Computed values

crystal  symmetry  measured  theory  remark  calculated electronic band gap [eV]
TlMn2Cl5  Cmcm  -  r2SCAN+U+rVV10  -  4.17
TaNTe  R-3m  -  HSE06  -  0.00
CsRbVSe3  C2/m  -  HSE06  -  2.25
Li6Te2S  I4/mmm  -  r2SCAN  -  2.96
ThPuCl6  R-3  -  HSE06  -  1.33
MnV3O8  C2  -  HSE06  -  2.22
MgNi2O4  I4_1/a  -  GW (G₀W₀@r2SCAN)  -  0.72
Y4FeGa6Ge6  Im-3m  -  r2SCAN  -  0.00
Ag2TiI6O18  R-3  -  HSE06  -  3.88
RhZnGa  C2/m  -  r2SCAN  -  0.00
Cs8Ni3O8  C2/m  -  HSE06  -  2.65
EuNiB3O7  Cmme  -  HSE06  -  0.89
C8H10BLiO10  P-1  -  HSE06  -  4.57
Ba4N2IBr  R-3m  -  r2SCAN+rVV10  -  1.24
Ce3Nd4SmN8  R-3m  -  HSE06  4f levels left out  0.00
Al4SiC4  P6_3mc  band gap = 2.4 eV (hexagonal, single crystal, UV-Vis-NIR transmittance)  GW (G₀W₀@r2SCAN)  -  2.21